CoRu2O4 (space group Fd-3m) was studied in RPBE (remark: doubtful), where its N(E) within ~0.4 eV of E_F equals 1.315 states/eV per atom.
KNaSe (space group F-43m) (in the RbNaSe lattice) was studied in DFT-r2SCAN (remark: doubtful), where its lowest zone-center optical phonon frequency (negative if imaginary) equals 109.3 1/cm.
Within PBEsol+U, HfSnSi2O8 (space group Immm) is found to have an orientationally averaged effective hole mass (harmonic average) of 1.519 m₀.
marcasite-type ruthenium diantimonide (space group Pnnm) was studied in DFT-r2SCAN, where its ΔE_f equals -0.29 eV atom⁻¹. Experiment gives it a formation enthalpy of -50.39 kJ/mol (powder, high-temperature direct synthesis calorimetry).
Within DFT-PBE, SnGeSi4 (space group P3m1) is found to have a lowest zone-center optical phonon frequency (negative if imaginary) of 59.61 1/cm.
Fe3SeTe2 (space group P4mm) was studied in PBE+D3(BJ), where its net magnetization equals 0.97 μB/atom.
nickel (Ni) (space group Fm-3m) (AFM, alternating (111) planes) was studied in DFT (LDA), where its net magnetization equals 0.00 μB/atom. When Ni (Fm-3m) is measured, the saturation moment per atom is 0.6 μB (bulk).
La2ScAlO6 (space group P4/mmm) was studied in DFT-PBEsol (remark: without LO-TO splitting), where its top zone-centre optical mode equals 747 1/cm.
Within DFT (LDA), wurtzite gallium arsenide (space group P63mc) (ε_biax = +1.2% in the (0001) plane) is found to have a V/N of 22.6 Å³/atom. Measurements on unstrained GaAs (F-43m) find a volume of 22.59 Å³/atom (diffraction).
Within DFT-PBE, TiSnS4 (space group P-4m2) is found to have a calculated electronic band gap of 0.00 eV.
Li2NbBiO6 (space group R3) (ε_biax = +2.4% in the (0001) plane) was studied in HSE06@PBE, where its calculated E_g^dir equals 2.756 eV.
Zr2CrB2 (space group P4/mbm) (AFM, alternating (100) planes) was studied in DFT-PBE, where its net magnetization equals 0.00 μB/atom.
Within DFT-r2SCAN, Cd4S3Se (space group Pm) is found to have a mass density of 4.949 g/cm3, a mean nearest-neighbour (NN) spacing of 2.558 Å, a unit-cell edge length a of 10.29 Å, a lattice parameter b of 4.202 Å, a lattice constant c of 10.29 Å and a β (conventional cell) of 109.6 degrees.
Within DFT-PBE, CdZnSe2 (space group P-4m2) (remark: without LO-TO splitting) is found to have a top zone-centre optical mode of 188 1/cm.
Within optB88-vdW, PtSiCSn (space group R3m) (at 16 GPa) is found to have a V/N of 14.4 Å³/atom.
ZrSn3Se8 (space group R-3m) (in the ZrSn3S8 lattice) was studied in DFT-PBEsol, where its mean nearest-neighbour (NN) spacing equals 2.661 Å and its avg. NN distance at the Se site (3 neighbors) equals 2.678 Å.
CuPt-ordered InGaSb2 (+2.4% [0001] uniaxial strain, lateral dimensions fixed) was studied in DFT-PBE, where its mean nearest-neighbour (NN) spacing equals 2.769 Å, its shortest In–neighbor distance in the first coordination shell equals 2.841 Å and its maximum first-shell bond length around indium equals 2.913 Å.
HfTi2SiO8 (space group Pmmm) was studied in LAK, where its electron effective mass equals 1.06 m₀.
Within GW (G₀W₀@PBE), Li6PAs (space group P-6m2) (ε_biax = +1.5% in the (10-10) plane) is found to have a calculated electronic band gap of 1.35 eV.
MoCo2 (space group Fd-3m) was studied in BLYP, where its calculated electronic band gap equals 0.00 eV.
Within r²SCAN+D3(BJ), alpha-tellurium dioxide (space group P41212) is found to have an orientationally averaged effective hole mass (harmonic average) of 2.439 m₀.
Within HSE06@PBE, ZnSiO3 (space group Ibam) is found to have a calculated electronic band gap of 5.30 eV.
IrCoAl2 (space group Fm-3m) (uniaxial strain ∥ [111]: +2%) was studied in MACE-MPA-0 (machine-learned potential), where its strain energy E_s equals 4.830 meV per atom and its applied uniaxial stress (σ > 0 for tension) equals 5.868 GPa.
Within DFT-PBE, GaGe2SbTe5 (space group P3m1) (ε_biax = +1.5% in the (0001) plane) (remark: doubtful) is found to have a N(E) within ~0.2 eV of E_F of 0.234 states/eV per atom.